PET-OMat-S (machine-learned potential) predicts that the (10-10) surface of Fe2Ge (P-62m, No. 189) (5.7 Å slab) has a surface energy per unit area of 1.67 J/m².
MACE-MPA-0+D3(BJ) (machine-learned potential) predicts that a neutral Ga vacancy (site 3 of 6) in InGa6P5As2 (R3m) (42-atom cell, from the pure elements) has an E_form of 1.15 eV.
HISS+SOC gives the (010) surface of InPt2SbSr (P2_1/m, No. 11) (4.5 Å slab) a N(E) within ~0.2 eV of EF of 0.339 states/eV per atom.
DFT-HSE06 predicts that a two-dimensional crystal of NiSe (P-3m1, No. 164) (N = 4 layers) has a N(E) within ~0.2 eV of EF of 0.583 states/eV per atom.
Experimentally, undoped CuO2Sc (3-layer polytype, R-3m) has an optical gap of 3.88 eV (powder, UV-vis absorption spectra). DFT-HSE06 gives the Cd_Sc defect in delafossite CuO2Sc (R-3m, No. 166) (substituted fraction x = 1/13) a theoretical largest spacing between adjacent energy levels near the Fermi level of 3.011 eV, a net μ_spin per cell of 1 μB and a maximum spin magnetic moment on a single atom of 0.169 μB.
HSEsol predicts that a (101) slab of AlRh5 (roughly 11 Å in thickness, a {331} face of the cubic parent, outermost rhodium substituted with cobalt) has a total magnetic moment per atom of 0.54 μB/atom.
r2SCAN+D3(BJ)-ATM+SOC predicts that ordered GaP0.5As0.25Sb0.25 (P-4m2, No. 115) has a theoretical largest spacing between adjacent energy levels near the Fermi level of 0.730 eV and a theoretical occupied-unoccupied gap of 0.730 eV.
OFR2 gives the Si_Ta^{0} defect in ordered Zr0.5Ti0.5TaSi4 (Amm2, No. 38) (36 atoms per supercell) a N(E) within ~0.4 eV of EF of 0.373 states/eV per atom.
r2SCAN+rVV10 gives I5InTl4 (Immm, No. 71) (remark: doubtful) an electron band mass of 0.29 mₑ.
DFT (LDA) predicts that a neutral Te vacancy (next to 4 Bi and 2 In) in InBi3Te4 (I4/mmm) (40-atom cell) (remark: doubtful) has a N(E) within ~0.4 eV of EF of 0.431 states/eV per atom.
HISS gives the (11-20) surface of AlMg2Pd4Y (R-3m, No. 166) (4.5 Å slab) a N(E) within ~0.2 eV of EF of 0.385 states/eV per atom.
DFT-r2SCAN predicts that MnRh6Cd3In2 (Cmmm) has an E_form of -0.31 eV atom⁻¹.